We ran SCAN on orthorhombic Re2AlB2 in Cmmm and found that its density of electronic states g(E) within roughly 0.2 eV on either side of the Fermi level is 0.269 states/eV per atom. We ran DFT (PBEsol) on orthorhombic bismuth antimonate in Cmmm (remark: without LO-TO splitting) and found that its highest-frequency Γ mode without LO–TO splitting is 688 cm-1. Experimentally, BiSbO4 (C2/c) has a highest zone-centre phonon of 783 cm⁻¹ (powder, Raman). When monoclinic indium disilicate in C2/m (+2% biaxial strain in the (001) plane) is calculated with CHGNet 0.3.0 (machine-learned potential), the volume is 13 Å³/atom. In experiments on unstrained In2Si2O7 (C2/m), the volume is 11.89 Å³/atom (300 K, diffraction). When hexagonal titanium orthosilicate in P63mc is calculated with MACE-MPA-0 (machine-learned potential), the formation enthalpy is -3.0 eV atom⁻¹. We ran MACE-MPA-0+D3(BJ) (machine-learned potential) on tetragonal Ca2ZrPbO6 in P4/mmm and found that its shear modulus (VRH average) is 65.55 GPa, its VRH-averaged elastic modulus E is 171.0 GPa, its single-crystal elastic constant C11 is 231.6 GPa, its single-crystal elastic constant C12 is 132.5 GPa, its single-crystal elastic constant C13 is 71.52 GPa and its single-crystal elastic constant C33 is 295.7 GPa. We ran AM05 on Ru9Rh in P-6m2 (-3% biaxial strain in the (0001) plane) and found that its computed Eg is 0.0 eV. When hexagonal Ta5HfN6 in P-62m is calculated with optB86b-vdW, the density of electronic states g(E) within roughly 0.4 eV on either side of the Fermi level is 0.134 states/eV per atom. When monoclinic Fe3Pt5 in Pm is calculated with AM05 (remark: doubtful: it includes the strain energy of another functional's geometry), the formation enthalpy is -0.1 eV atom⁻¹. When α-molybdenum trioxide is calculated with DFT-LDA, the volume is 12 Å³/atom. In experiments on it, the volume is 12.69 Å³/atom (diffraction). When MgHgZn2Te4 in P-4m2 is calculated with hybrid DFT (HSE06), the computed direct band gap is 1.453 eV. When demicheleite-(Br) (bismuth sulfobromide) in Pnma is calculated with PBE+D3(BJ), the effective mass of electrons is 0.38 m0. We ran PET-OMAD-S (machine-learned potential) on a sheet of ReMoTe4 and found that its formation enthalpy is -0.1 eV atom⁻¹. When orthorhombic Mn3Co2NiPb6 in Cmmm is calculated with MACE-MPA-0 (machine-learned potential), the bulk modulus K is 60 GPa. When WSSe in P-6m2 is calculated with GFN1-xTB (tight binding), the volume is 18 Å³/atom. When monoclinic HfSnGe4Si2O16 in C2/m (+3% shear strain between [001] and [010]) is calculated with DFT (PBEsol), the effective mass of electrons is 0.31 m0. When tetragonal PbSrTi2O6 in P4/mmm is calculated with DFT (PBEsol), the computed Eg is 1.5 eV. Measurements on Pb0.5Sr0.5TiO3 (alloy) find an optical gap of 3.55 eV (film). When tetragonal BaPd2P2 in P4/mmm (at 0.5 GPa) is calculated with DFT-LDA, the volume is 19 Å³/atom. When cubic AgSn2 in Fm-3m is calculated with DFT (r2SCAN), the single-crystal elastic constant C11 is 81.00 GPa, the single-crystal elastic constant C12 is 56.00 GPa and the single-crystal elastic constant C44 is -0.39 GPa. When a two-dimensional structure of W2Se3S (+2% biaxial strain in its plane) is calculated with DFT (PBE) (remark: without LO-TO splitting), the highest-frequency Γ mode without LO–TO splitting is 374 cm-1. When ThCr2Si2-type LaCo2Si2 is calculated with DFT (PBE), the formation enthalpy is -0.7 eV atom⁻¹. We ran DFT (r2SCAN) on YTaAg2Cu8 in R3m (+2% biaxial strain in the (0001) plane) and found that its density of electronic states g(E) within roughly 0.4 eV on either side of the Fermi level is 0.423 states/eV per atom, its strain energy is 8.585 meV per atom and its mean in-plane stress σ∥ (positive = tensile) is 4.841 GPa. We ran SevenNet-l3i5 (machine-learned potential) on monoclinic MgZnTi2O6 in C2/c and found that its formation enthalpy is -2.6 eV atom⁻¹. When orthorhombic Na5LiS6 in Amm2 (at 1 GPa) is calculated with DFT (PBE), the wavenumber of the lowest-lying optical phonon at the Brillouin zone centre (negative if imaginary) is -64.15 cm-1. When trigonal PtSnWS6 in P3m1 is calculated with DFT-LDA, the density of electronic states g(E) within roughly 0.2 eV on either side of the Fermi level is 0.165 states/eV per atom. We ran DFT (PBE) on monoclinic TaVO5 in P21/m (-1.2% biaxial strain in the (001) plane) and found that its volume is 13 Å³/atom. In the lab, unstrained TaVO5 (Pnma) shows a volume of 16.19 Å³/atom (diffraction). We ran PET-OMAD-S (machine-learned potential) on trigonal InGa3N3As in P3m1 (+2.4% uniaxial strain along [0001]) and found that its volume is 15 Å³/atom. When monoclinic Au3Cu5O4 in C2 is calculated with hybrid DFT (HSE06), the computed Eg is 1.6 eV. We ran DFT (r2SCAN) on trigonal GaAlAs2 in P3m1 (on the lattice of GaAlP2) and found that its effective mass of electrons is 0.33 m0. We ran DFT (PBE) on rock-salt PbTe in Fm-3m (remark: without LO-TO splitting) and found that its highest-frequency Γ mode without LO–TO splitting is 28 cm-1. In the lab, PbTe (Fm-3m) shows a highest zone-centre phonon of 18 cm⁻¹ (rock salt, 5 K, optical spectroscopy). We ran PBE+D3(BJ) on mitrofanovite Pt3Te4 in R-3m (+2% biaxial strain in the (0001) plane) and found that its strain component in the direction normal to (0001) is -2.256 %. We ran PBE+D4 on monoclinic Au4N3H3 in C2 (on the lattice of Au4N3F3) and found that its density of electronic states g(E) within roughly 0.2 eV on either side of the Fermi level is 0.480 states/eV per atom. When rhombohedral BiRuO3 in R3m is calculated with TPSS (remark: doubtful: it includes the strain energy of another functional's geometry), the formation enthalpy is -0.9 eV atom⁻¹.